Simulation summary

Calculations on Rb2PtF6 (Fm-3m) with PET-MAD-S 1.6 (machine-learned potential) yield a volume of 17 Å³/atom.
With AM05, we obtain for IrSiTe (P21/c) a calculated smallest direct gap of 1.250 eV.
With PET-OMAD-S (machine-learned potential), we obtain for Ta2TiSiC4 (P3m1) a volume of 13 Å³/atom.
Calculations on Pt5Sn (P-1) with DFT (r2SCAN) yield a volume of 16 Å³/atom.
With PET-MAD-S 1.6 (machine-learned potential), we obtain for Y3Li2Ag (P4/mmm) a bulk modulus of 37 GPa.
Calculations on InOF (P21/c) with rev-vdW-DF2 yield a volume of 13 Å³/atom. In experiments on InOF (Fddd), the volume is 12.48 Å³/atom (diffraction).
With MS2, we obtain for LiYRhSb (F-43m) a volume of 18 Å³/atom.
Calculations on CaCd2ZnTe4 (R3m) with DFT (r2SCAN) yield a formation energy of -0.8 eV/atom.
With PET-MAD-S 1.6 (machine-learned potential), we obtain for TiMo2AlC2 (P63/mmc) a volume of 12 Å³/atom.
Calculations on Zr3Nb2TiN6 (P3m1) with DFT (r2SCAN) (remark: doubtful) yield a resistivity from phonons at 300 K (in the basal plane) of 91.79 μΩ cm, a resistivity from phonons at 300 K (along c) of 85.45 μΩ cm, an electron-phonon coupling constant λ of 0.254 and an electrons' mean free path at 300 K of 6.772 nm.
With AM05, we obtain for Be2Zn4Se4STe (P1) an electron effective mass of 0.18 m_e.
Calculations on V2GaC (R-3m) with DFT (r2SCAN) yield a volume of 12 Å³/atom.
With MACE-MPA-0+D3(BJ) (machine-learned potential), we obtain for AgGaSTe (Cc) a volume of 25 Å³/atom.
Calculations on RbSc2Br7 (Cmmm) with DFT-PBEsol (remark: without LO-TO splitting) yield a highest zone-center phonon of 215 cm-1.
Calculations on Zr2CuB2 (Cmmm) with DFT (r2SCAN) yield a resistivity at 300 K of 27 μΩ cm.
With DFT (r2SCAN), we obtain for Mg2Zn5STe6 (R3m) a volume of 29 Å³/atom.